[r2SCAN+rVV10] ScZn3C2 (P6/mmm, #191): volume = 12 A^3/atom
[PET-OMat-S (machine-learned potential)] IrNiGeSi (Pmc21), +3.6% uniaxial strain along [001]: volume = 14 A^3/atom
[revPBE] Li2CuSb (F-43m, #216): volume = 16 A^3/atom
[DFT (PBE)] alpha-Sn: volume = 37 A^3/atom [measured: volume 34.19 Å³/atom (diffraction)]
[MACE-MPA-0 (machine-learned potential)] In2Ga3P2As3 (Cm), +0.5% biaxial strain in the (010) plane: volume = 25 A^3/atom
[DFT (PBEsol)] B1 NbC, (001) biaxial strain, ε = +0.8%: volume = 11 A^3/atom [measured: unstrained NbC (Fm-3m): volume 11.16 Å³/atom (diffraction)]
[DFT (PBEsol)] WMo (R-3m, #166), under an applied pressure of 6 GPa: volume = 16 A^3/atom
[Stillinger-Weber (force field)] greenockite (CdS), under an applied pressure of 3 GPa: volume = 24 A^3/atom [measured: CdS (P63mc) at ambient pressure: volume 25.12 Å³/atom (diffraction)]
[DFT (PBE)] TaW2N3 (R32, #155), (0001) biaxial strain, ε = +3%: volume = 11 A^3/atom
[DFT (PBE)] HfZr2N3 (P21/m, #11), +1.5% [100] uniaxial strain: volume = 12 A^3/atom
[DFT (PBE)] PrFe4As12 (Im-3, #204): volume = 17 A^3/atom
[rSCAN] cubic ZrN, (001) biaxial strain, ε = +2.4%: volume = 12 A^3/atom [measured: unstrained ZrN (Fm-3m): volume 11.99 Å³/atom (diffraction)]
[PET-OMAD-S (machine-learned potential)] MgZn4S5 (R3m, #160), (0001) biaxial strain, ε = +1.5%: volume = 20 A^3/atom
[DFT (PBEsol)] WCr2B3 (C2/m, #12): volume = 9 A^3/atom
[DFT (PBE)] LuNi2Ge2 (I4/mmm): volume = 16 A^3/atom
[GFN1-xTB (tight binding)] B20 CoSi (P213, #198), -1% [001] uniaxial strain: volume = 11 A^3/atom
[PET-MAD-S 1.6 (machine-learned potential)] ZnRuP2 (R3m, #160): volume = 19 A^3/atom
[DFT (PBEsol)] CuFeCl4 (Cmmm, #65): volume = 20 A^3/atom
[MACE-MPA-0 (machine-learned potential)] NbZrTi2O8 (I-4m2): volume = 12 A^3/atom
[vdW-DF] BaPbZr2O6 (Pmm2, #25), (001) biaxial strain, ε = -1.5%: volume = 15 A^3/atom
[DFT (PBEsol)] Hg4Sb (R-3m, #166): volume = 24 A^3/atom
[PET-MAD-S 1.6 (machine-learned potential)] Ge2SSe (P4/mmm, #123), under an applied pressure of 2 GPa: volume = 21 A^3/atom
[DFT (PBEsol)] ZrS2 (Pa-3, #205): volume = 21 A^3/atom
[PET-OMat-S (machine-learned potential)] Ni5Ga3 (Cmmm, #65), +2% [100] uniaxial strain: volume = 12 A^3/atom [measured: unstrained Ni5Ga3 (Cmmm): volume 11.92 Å³/atom (diffraction)]